First-principles data

Ca4NiO6 (R-3c), (05-54) surface, no spin / DFT (r2SCAN) / surface energy per unit area 1.4 J/m^2
Gd4Lu2Al9SiO23N (#5) / an estimate of Ce³⁺'s light (r²SCAN+U ΔSCF and a learned potential's force constants, scaled to measurement) / predicted energy of the 5d–4f luminescence of Ce³⁺ 1.73 eV
Y2NiSiCl2 (#156) / r²SCAN+rVV10 / ρ 4.17 g/cm3 / decomposition energy (negative if stable) -75 meV per atom / cohesive energy 5.22 eV atom⁻¹ / electronic DOS g(E_F) 0.30 per eV per atom
thallium iridium oxide TlIr3O6 (#63) / DFT (r2SCAN) / heat of formation -0.7 eV atom⁻¹